Calculated properties

Experiment gives CrB2 (P6/mmm) a volume of 7.82 Å³/atom (diffraction). AlB2-type CrB2 was studied in revTPSS, where its volume per atom equals 7.6 A^3/atom. In the lab, MnCr2S4 (Fd-3m) shows a volume of 18.45 Å³/atom (diffraction). spinel MnCr2S4 in Fd-3m, no. 227 was studied in B3LYP, where its volume per atom equals 19.3 A^3/atom. Experiment gives LuPd (Pm-3m) a volume of 19.91 Å³/atom (diffraction). CsCl-type LuPd was studied in DFT-PBEsol, where its volume per atom equals 19.5 A^3/atom. 2H-MoSe2 in P63/mmc was studied in DFT-PBE, where its volume per atom equals 24.1 A^3/atom. When Ca(OH)2 (P-3m1) is measured, the volume is 10.96 Å³/atom (diffraction). Ca(OH)2 in P-3m1, no. 164 was studied in PET-MAD (a learned potential that was trained on r2SCAN), at its own relaxed structure and not DFT's, where its volume per atom equals 10.8 A^3/atom. When Ti3O5(OH)2 (C2/m) is measured, the volume is 11.31 Å³/atom (300 K, diffraction). Ti3O5(OH)2 in C2/m, no. 12 was studied in revTPSS, where its volume per atom equals 11.9 A^3/atom. Heusler LiPd2Ge in Fm-3m was studied in DFT-PBE, where its volume per atom equals 14.1 A^3/atom. Measurements on MnF2 (P42/mnm) find a volume of 13.11 Å³/atom (diffraction). rutile MnF2 was studied in PBE0, where its volume per atom equals 13.2 A^3/atom. Within HSE06+D3, Li2Mo2O5(SeO3)2 in Pmn2_1, no. 31 is found to have a volume per atom of 12.6 A^3/atom. chalcopyrite CuAlTe2 was studied in DFT-HSE06, where its volume per atom equals 27.7 A^3/atom. In experiments on CoGa3 (P42/mnm), the volume is 15.33 Å³/atom (diffraction). CoGa3 in P4_2/mnm, no. 136 was studied in HSEsol, where its volume per atom equals 14.8 A^3/atom. Experiment gives SrCN2 (R-3m) a volume of 17.12 Å³/atom (293 K, diffraction). Within DFT (LDA), β-SrCN2 in R-3m is found to have a volume per atom of 16.2 A^3/atom. Measurements on GdAg2 (I4/mmm) find a volume of 21.84 Å³/atom (diffraction). GdAg2 in I4/mmm was studied in DFT-r2SCAN, where its volume per atom equals 21.8 A^3/atom. Measurements on SiI4 (Pa-3) find a volume of 42.98 Å³/atom (diffraction). SiI4 in Pa-3 was studied in r2SCAN0, where its volume per atom equals 46.5 A^3/atom. In experiments on BeCl2 (Ibam), the volume is 22.58 Å³/atom (diffraction). Within DFT-r2SCAN, alpha-BeCl2 in Ibam, no. 72 is found to have a volume per atom of 23.7 A^3/atom. In the lab, CdP2 (P43212) shows a volume of 23.04 Å³/atom (diffraction). Within BLYP, tetragonal CdP2 is found to have a volume per atom of 25.4 A^3/atom. As measured, ZrCr2 (Fd-3m) has a volume of 15.65 Å³/atom (diffraction). C15 ZrCr2 in Fd-3m, no. 227 was studied in MS2, where its volume per atom equals 14.8 A^3/atom. As measured, Zr5Si3 (P63/mcm) has a volume of 18.71 Å³/atom (diffraction). Mn5Si3-type Zr5Si3 was studied in HSEsol, where its volume per atom equals 18.7 A^3/atom. Experiment gives YbTe (Fm-3m) a volume of 32.25 Å³/atom (diffraction). YbTe in Fm-3m was studied in revTPSS, where its volume per atom equals 29.6 A^3/atom. In the lab, PtS (P42/mmc) shows a volume of 18.36 Å³/atom (diffraction). PtS in P42/mmc was studied in r2SCAN+D4, where its volume per atom equals 18.5 A^3/atom. RbFeMo2O8 in P-3m1, no. 164 was studied in optB88-vdW, where its volume per atom equals 17.4 A^3/atom. Experimentally, Co2SiO4 (Pnma) has a volume of 10.56 Å³/atom (diffraction). olivine Co2SiO4 was studied in rVV10, where its volume per atom equals 10.8 A^3/atom. As measured, TeO2 (P41212) has a volume of 14.70 Å³/atom (diffraction). Within DFT (LDA), alpha-TeO2 in P4_12_12, no. 92 is found to have a volume per atom of 13.8 A^3/atom. In the lab, NaAsS2 (P21/c) shows a volume of 23.13 Å³/atom (diffraction). Within r2SCAN+D4, NaAsS2 in P2_1/c, no. 14 is found to have a volume per atom of 22.9 A^3/atom. In the lab, ZnS (P63mc) shows a volume of 19.81 Å³/atom (diffraction). Within DFT-HSE06, wurtzite ZnS in P63mc is found to have a volume per atom of 20.0 A^3/atom. In experiments on NiSO4·H2O (C2/c), the volume is 9.52 Å³/atom (273 K, diffraction). Within vdW-DF2, NiSO4·H2O in C2/c is found to have a volume per atom of 10.2 A^3/atom. Within MS2, vacancy-ordered double perovskite Cs2SnBr6 in Fm-3m is found to have a volume per atom of 37.3 A^3/atom. In the lab, K3SbS4 (Cmc21) shows a volume of 29.12 Å³/atom (diffraction). orthorhombic K3SbS4 was studied in optB86b-vdW, where its volume per atom equals 28.4 A^3/atom. As measured, YSi2 (P6/mmm) has a volume of 17.53 Å³/atom (diffraction). AlB2-type YSi2 was studied in SCAN, where its volume per atom equals 19.0 A^3/atom. In the lab, LaNi12B6 (Cmc21) shows a volume of 10.37 Å³/atom (diffraction). LaNi12B6 in Cmc2_1, no. 36 was studied in rVV10, where its volume per atom equals 10.6 A^3/atom. Measurements on AlVTe2O8 (P21/c) find a volume of 13.05 Å³/atom (298 K, diffraction). Within revTPSS, AlVTe2O8 in P2_1/c, no. 14 is found to have a volume per atom of 13.0 A^3/atom. Measurements on KAsSe2 (P1) find a volume of 30.79 Å³/atom (diffraction). Within r2SCAN+D4, KAsSe2 in Cc, no. 9 is found to have a volume per atom of 30.9 A^3/atom.